DFT results

orthorhombic Ti3Co5 (Cmmm), +1% uniaxial strain along [001]; DFT-LDA; calculated VBM–CBM gap: 0.0 eV
B2 VRu (Pm-3m); DFT (r2SCAN); formation enthalpy: -0.3 eV/atom
monoclinic CaCdCu4O6 (P21/m); SevenNet-l3i5 (machine-learned potential); modulus of rigidity (Hill average): 27.69 GPa; Hill Young's modulus EH: 72.71 GPa; isotropic Poisson ratio (VRH): 0.313; aggregate compressional wave velocity VP: 4.298 km s⁻¹; shear sound speed (polycrystalline): 2.244 km s⁻¹; θD^el: 320.8 K
tetragonal MoPd7 (I4/mmm), -2.25% biaxial strain in the (100) plane; r²SCAN+SOC; DOS within ~0.2 eV of EF: 0.837 states/eV per atom
cubic CrRu (Pm-3m); rSCAN; magnetization M: 1.1 μB/atom
hanawaltite (Hg7O3Cl2); DFT-LDA (remark: doubtful: it relaxed to a cell whose proportions differ from the given one's by over 8%); V/N: 21 Å³/atom; vs expt.: volume 22.09 Å³/atom (diffraction)
IrCuAl (Imma); DFT (PBEsol); DOS within ~0.2 eV of EF: 0.437 states/eV per atom
rhombohedral TaMo3O8 (R-3), on the lattice of TaRu3O8; hybrid DFT (HSE06); calculated VBM–CBM gap: 0.0 eV
hexagonal ZrNi2In3 (P6/mmm); DFT (PBEsol); formation enthalpy: -0.1 eV/atom
tetragonal TaRu (P4/mmm), +1.5% uniaxial strain along [001], other dimensions held; WC; 589 nm reflectivity: 53.90 %; refractive index at a wavelength of 589 nm: 4.476; imaginary refractive index (589 nm): 2.975; refractive index at a wavelength of 193 nm: 1.116; imaginary refractive index (193 nm): 3.067
trigonal ordered Si0.5Ge0.5 (P3m1); evGW0@PBEsol; calculated smallest direct gap: 1.337 eV
Ba4NiTaO8 (Cmmm); DFT (PBEsol); magnetization M: 0.1 μB/atom